First-principles data

With BLYP, we obtain for PdCu5 in P-62m a formation energy from the elements of -0.1 eV per atom.

Calculations on Sr3Bi2 in P-3m1 with hybrid DFT (HSE06) (remark: doubtful: it includes the strain energy of another functional's geometry) yield a ΔE (vs. R-3 phase) of 26.87 meV atom⁻¹.

With SevenNet-0 (machine-learned potential), we obtain for CsUAuTe3 in Cmcm (under biaxial strain of +1.2% in the (010) plane) a V/N of 38 Å3/atom.

With r2SCAN+D3(BJ)-ATM, we obtain for C4H9Cl2F3O3PSSb in P21/c (remark: doubtful: the cell isn't fully relaxed) a V/N of 13 Å3/atom. In the lab, C4H9Cl2F3O3PSSb (P21/c) shows a volume of 13.84 Å³/atom (193 K, diffraction).

Calculations on CdAlPS in R3m with OFR2 yield a mh* (harmonic average over directions) of 0.362 m_0.

Calculations on SrPbZn2O2S2 in P3m1 with vdW-DF3-opt2 yield a V/N of 19 Å3/atom.

Calculations on CdSc2Zr in P4/mmm (+0.75% biaxial strain in the (001) plane) with DFT (r2SCAN) yield a V/N of 23 Å3/atom.

Calculations on W2Ru5 in R-3m (biaxially strained by +2.4% in the (0001) plane, cell otherwise fixed) with DFT-PBEsol yield a calculated bandgap energy of 0.0 eV.

With PBE0-1/3, we obtain for K4Ag3AuZr2S8 in C2 a calculated bandgap energy of 3.9 eV.

Calculations on Ti2TeSe6 in C2/m with r2SCAN+rVV10 (remark: doubtful: the gap is so narrow that the bands may be crossed or inverted) yield a calculated lowest direct bandgap of 0.314 eV.

Calculations on CdAg4As2 in R-3m (using the MgAg4As2 cell parameters) with vdW-DF-cx yield a DOS within ~0.2 eV of EF of 0.212 states/eV per atom.

Calculations on CdGa4Sb4Se in R3m (under biaxial strain of +1.6% in the (0001) plane) with N12-SX yield a calculated bandgap energy of 0.7 eV.

With hybrid DFT (HSE06), we obtain for MgBeZn2Se4 in Fmm2 a V/N of 22 Å3/atom.

Calculations on C5H3I2N in Fmm2 ([100] axis strained uniaxially by -0.75%) with DD-RSH-CAM yield a calculated bandgap energy of 5.4 eV.

With r2SCAN+rVV10, we obtain for Sn4H8N2S2 in C2/c a ρ_calc of 3.654 g/cc, an average nearest-neighbor distance of 1.769 Å, a cell parameter a of 14.27 Å, a cell length b of 5.559 Å, a unit-cell parameter c of 13.34 Å and an interaxial angle β in the conventional cell of 98.90 degrees.

With DFT (r2SCAN), we obtain for NaBiS2 in Pm a V/N of 24 Å3/atom.

With DFT-PBEsol, we obtain for CuMnO2 in P-1 ([100] axis strained uniaxially by -1%) a maximum site-projected spin moment of 3.466 Bohr magnetons, an E_strained − E_unstrained of 0.729 meV atom⁻¹ and a uniaxial normal stress (compression negative) of -1.897 GPa. Experimentally, unstrained CuMnO2 (triclinic, magnetically ordered, P-1) has an ordered moment of 3.05 μB (powder, for Mn, earlier neutron diffraction).

With rVV10, we obtain for C6H4Br2S in P21/c (at 1.5 gigapascals) a V/N of 13 Å3/atom. In experiments on C6H4Br2S (P21/c) at ambient pressure, the volume is 14.62 Å³/atom (173 K, diffraction).

Calculations on Cr3Co in Pm-3n with DFT (r2SCAN) yield a formation energy from the elements of 0.3 eV per atom.

Calculations on In2GaS in Cmcm (-2% biaxial strain in the (010) plane) with SCAN+rVV10 yield a DOS within ~0.2 eV of EF of 0.329 states/eV per atom.

With DFT (r2SCAN), we obtain for Ti3Ru3IrPt2Sn3 in Imm2 ([100] axis strained uniaxially by +0.75%) a longest center-to-vertex distance in the Ti coordination polyhedron of 2.957 Å and a mean lateral strain ε_lat of -0.270 %.

Calculations on NbW4Co5 in P4/mmm with hybrid DFT (HSE06) yield a DOS within ~0.2 eV of EF of 0.875 states/eV per atom.

With DFT (r2SCAN), we obtain for NiVO4 in Imma a cell parameter a of 5.701 Å, a cell length b of 6.120 Å, a unit-cell parameter c of 6.708 Å, a ρ_calc of 4.928 g/cc, an average nearest-neighbor distance of 1.784 Å and a minimum first-shell distance around Ni of 1.869 Å.

With DFT-PBEsol, we obtain for Ba2PrRuO6 in P4/mmm a cell parameter a of 5.896 Å, a unit-cell parameter c of 4.179 Å, a ρ_calc of 7.002 g/cc, an average nearest-neighbor distance of 2.204 Å, a minimum first-shell distance around Ru of 1.975 Å and a longest center-to-vertex distance in the Ru coordination polyhedron of 2.089 Å.